PET-MAD-S 1.6 (machine-learned potential) run on Sc4CS3 [Cmmm] finished: lowest optical phonon at the zone centre (negative if imaginary) = 167.6 cm⁻¹
HSE06+BSE run on NbLaCa2O6 [R3], at 8 GPa (remark: doubtful) finished: binding energy of the lowest direct exciton = 1.078 eV, energy of the lowest bright exciton = 4.554 eV, refractive index at 589 nm with excitons = 2.161
DFT (LDA) run on ordered Ge0.75Sn0.25Se0.25Te0.75 [P4/mmm] (remark: doubtful: it includes the strain energy of another functional's geometry) finished: formation energy = -0.10 eV/atom
DFT-PBEsol run on Al6As5Sb [P-4m2] finished: bulk modulus = 68 GPa
HSEsol run on Cu2YCaGe2 [P-3m1] finished: volume = 19.2 Å³/atom
rVV10 run on I4BrF3 [Imm2] finished: longitudinal speed of sound in a polycrystal = 2.063 km/s, transverse speed of sound in a polycrystal = 0.997 km/s, elastic Debye temperature = 107.7 K
LAK run on BC8 Si finished: calculated band gap = 0.00 eV; vs measured: band gap 0.03 eV (far-infrared transmission)
hybrid DFT (HSE06) run on D022 Ga3Nb, +0.8% uniaxial strain along [001] finished: density of states within about 0.2 eV of the Fermi level = 0.101 states/eV per atom, energy relative to the unstrained cell = 0.836 meV/atom, uniaxial stress, positive in tension = 2.119 GPa
DFT (r2SCAN) run on KAsF6 [R-3], -1.5% uniaxial strain along [0001] (remark: without LO-TO splitting) finished: highest zone-center phonon frequency = 679 cm-1; vs measured: unstrained KAsF6 (R-3): highest zone-centre phonon 703 cm⁻¹ (powder, infrared absorption)
r²SCAN+SOC run on ordered In0.5Ga0.5Bi [I-42d] finished: volume = 35.6 Å³/atom
DFT-PBEsol run on Au2PtBa3As3 [R32] finished: longitudinal speed of sound in a polycrystal = 3.513 km/s, transverse speed of sound in a polycrystal = 1.925 km/s, elastic Debye temperature = 215.2 K
DFT-PBEsol run on Nb2FePtSn2 [I-42d] finished: volume = 18.6 Å³/atom
AM05 run on ordered Cs0.5Rb0.5K2TeH [I4/mmm], -1.5% uniaxial strain along [110] finished: energy relative to the unstrained cell = 0.647 meV/atom, uniaxial stress, positive in tension = -0.428 GPa
DFT (r2SCAN) run on Hg2Cd3MgTe6 [P3m1], +2.4% uniaxial strain along [1-100] finished: lattice constant a = 4.699 Å, lattice constant c = 22.61 Å, density = 5.974 g/cm³, mean distance to the nearest neighbour = 2.836 Å, shortest distance from Hg to its first shell of neighbours = 2.845 Å, longest distance from Hg to its first shell of neighbours = 2.863 Å
PET-OMat-S (machine-learned potential) run on Sc2N [R-3m] (remark: without LO-TO splitting) finished: highest zone-center phonon frequency = 461 cm-1
DFT (r2SCAN) run on ZnLiNaSiSe4 [Pc] finished: static dielectric constant = 7.7